{"formula": "(001) CoWP surface", "sg": "Pnma", "case": "13.5 Å slab", "xc": "DFT (PBE)", "density of states within about 0.2 eV of the Fermi level [states/eV per atom]": 0.683}
{"formula": "(010) Ni2Cu3Al5 surface", "sg": "Cm", "case": "4.0 Å slab", "xc": "PW91", "density of states within about 0.2 eV of the Fermi level [states/eV per atom]": 0.489}
{"formula": "AlCu", "case": "thin (100)-oriented layer, approximately 11 Å thick, with Ti on the outermost Al sites", "xc": "DFT-LDA", "density of states within about 0.2 eV of the Fermi level [states/eV per atom]": 0.956, "largest spin moment on one atom [μB]": 0.000}
{"formula": "(11-20) PtSeTe surface", "sg": "P3m1", "case": "5.9 Å slab", "xc": "PW91", "density of states within about 0.2 eV of the Fermi level [states/eV per atom]": 0.314}
{"formula": "(010) TiSi2-type TiGe2 surface", "case": "4.3 Å slab", "xc": "DFT (PBEsol)", "density of states within about 0.2 eV of the Fermi level [states/eV per atom]": 0.727}
{"formula": "hcp Y", "sg": "P63/mmc", "xc": "DFT-LDA", "density of states within about 0.2 eV of the Fermi level [states/eV per atom]": 1.951}
{"formula": "(001) TiSiGe surface", "sg": "P2/c", "case": "8.4 Å slab", "xc": "revPBE", "density of states within about 0.2 eV of the Fermi level [states/eV per atom]": 0.558}
{"formula": "TiNbGe4", "sg": "Amm2", "xc": "DFT (PBE)", "density of states within about 0.2 eV of the Fermi level [states/eV per atom]": 0.566}
{"formula": "(11-20) La2Al2I surface", "sg": "P63/mmc", "case": "8.7 Å slab", "xc": "r2SCAN+SOC", "density of states within about 0.2 eV of the Fermi level [states/eV per atom]": 0.657}
{"formula": "(111) L12 AuCu3 surface", "case": "4.3 Å slab", "xc": "revPBE", "remark": "doubtful: the k-mesh, or the interpolation on it, may be too coarse", "density of states within about 0.2 eV of the Fermi level [states/eV per atom]": 0.329}
{"formula": "BiInSb2Te6", "sg": "Cm", "xc": "PBE+D3(BJ)", "remark": "doubtful", "density of states within about 0.2 eV of the Fermi level [states/eV per atom]": 0.071}
{"formula": "(010) Hf4CN surface", "sg": "Cmmm", "case": "15.1 Å slab", "xc": "DFT (PBEsol)", "density of states within about 0.2 eV of the Fermi level [states/eV per atom]": 0.602}
{"formula": "PtNiSi2", "case": "thin (010)-oriented layer, ca. 12 Å thick, in the ordered crystal's own setting, outermost Pt sites occupied by Co", "xc": "r2SCAN meta-GGA", "density of states within about 0.2 eV of the Fermi level [states/eV per atom]": 0.376}
{"formula": "beta-FeB", "sg": "Pnma", "experiment": "ordered moment 1.1 μB (for Fe, 4 K, magnetisation)", "xc": "DFT (PBEsol)", "density of states within about 0.2 eV of the Fermi level [states/eV per atom]": 0.797, "spin polarisation near the Fermi level [%]": -73.93, "largest spin moment on one atom [μB]": 1.206}
{"formula": "(110) CSi2 surface", "sg": "Imma", "case": "11.3 Å slab", "xc": "DFT (PBEsol)", "density of states within about 0.2 eV of the Fermi level [states/eV per atom]": 0.225}
{"formula": "(110) TiMoN surface", "sg": "I41md", "case": "5.9 Å slab", "xc": "DFT (PBEsol)", "density of states within about 0.2 eV of the Fermi level [states/eV per atom]": 0.952}
{"formula": "(110) CsCl-type TaW surface", "case": "6.9 Å slab", "xc": "r2SCAN meta-GGA", "density of states within about 0.2 eV of the Fermi level [states/eV per atom]": 0.878}
{"formula": "Ga2NP", "sg": "P3m1", "xc": "DFT (PBE)", "density of states within about 0.2 eV of the Fermi level [states/eV per atom]": 0.083}
{"formula": "TiAl2", "sg": "I41/amd", "case": "(001) surface, 6.0 Å film", "xc": "DFT (PBE)", "density of states within about 0.2 eV of the Fermi level [states/eV per atom]": 0.426}
{"formula": "NbGe2", "sg": "I4/mmm", "xc": "r2SCAN meta-GGA", "density of states within about 0.2 eV of the Fermi level [states/eV per atom]": 0.283, "mean Fermi velocity [10⁵ m/s]": 7.581}
{"formula": "Ti2VCN2", "sg": "P-3m1", "case": "(10-10) surface, 5.2 Å film", "xc": "vdW-DF-cx", "remark": "doubtful", "density of states within about 0.2 eV of the Fermi level [states/eV per atom]": 0.718}
{"formula": "(11-20) CoNi surface", "sg": "P-6m2", "case": "6.1 Å slab", "xc": "r2SCAN meta-GGA", "density of states within about 0.2 eV of the Fermi level [states/eV per atom]": 0.976, "spin polarisation near the Fermi level [%]": -73.41, "largest spin moment on one atom [μB]": 2.108}
{"formula": "(100) PtCuAl4 surface", "sg": "I422", "case": "6.1 Å slab", "xc": "MS2", "density of states within about 0.2 eV of the Fermi level [states/eV per atom]": 0.442}
{"formula": "SnSTe", "sg": "P3m1", "case": "two-dimensional (2D) nanosheet, 2L", "xc": "r2SCAN+rVV10", "density of states within about 0.2 eV of the Fermi level [states/eV per atom]": 0.256}
{"formula": "WMoN2", "sg": "P3m1", "xc": "r2SCAN meta-GGA", "density of states within about 0.2 eV of the Fermi level [states/eV per atom]": 0.303}
{"formula": "CoAl2", "case": "thin (001)-oriented layer, approximately 8 Å thick, with Ti on the outermost Al sites", "xc": "DFT (PBE)", "density of states within about 0.2 eV of the Fermi level [states/eV per atom]": 0.933, "spin polarisation near the Fermi level [%]": 84.90, "largest spin moment on one atom [μB]": 1.190}
{"formula": "CuAuSn", "sg": "I4/mmm", "case": "(001) surface, 19.2 Å film", "xc": "DFT (PBE)", "remark": "doubtful", "density of states within about 0.2 eV of the Fermi level [states/eV per atom]": 0.349}
{"formula": "TiMoSi2", "sg": "P-6m2", "xc": "DFT (PBE)", "density of states within about 0.2 eV of the Fermi level [states/eV per atom]": 0.514, "mean Fermi velocity [10⁵ m/s]": 4.093}
{"formula": "Si2CGe", "sg": "Pmn21", "xc": "DFT (PBE)", "density of states within about 0.2 eV of the Fermi level [states/eV per atom]": 0.176}
{"formula": "ZrNbN2", "sg": "P-6m2", "case": "(11-20) surface, 7.7 Å film", "xc": "r2SCAN meta-GGA", "density of states within about 0.2 eV of the Fermi level [states/eV per atom]": 0.545}
{"formula": "(001) Ta4N5 surface", "sg": "I4/m", "case": "4.3 Å slab", "xc": "DFT (PBE)", "remark": "doubtful", "density of states within about 0.2 eV of the Fermi level [states/eV per atom]": 0.147}
{"formula": "HfZrC2", "sg": "P4/mmm", "xc": "PBE+SOC", "density of states within about 0.2 eV of the Fermi level [states/eV per atom]": 0.131}